DFT results

- KI (Fm-3m): DFT-PBE volume 46.2 Å³ per atom [lab value: volume = 44.09 Å³/atom (diffraction)]
- K2Te (Fm-3m): DFT-PBEsol volume 43.7 Å³ per atom [lab value: volume = 45.15 Å³/atom (diffraction)]
- HfSiO4 (I41/amd): DFT-r2SCAN volume 10.7 Å³ per atom [lab value: volume = 10.73 Å³/atom (diffraction)]
- wurtzite CdS (P6₃mc): Stillinger-Weber (force field) volume 24.8 Å³ per atom [lab value: volume = 25.12 Å³/atom (diffraction)]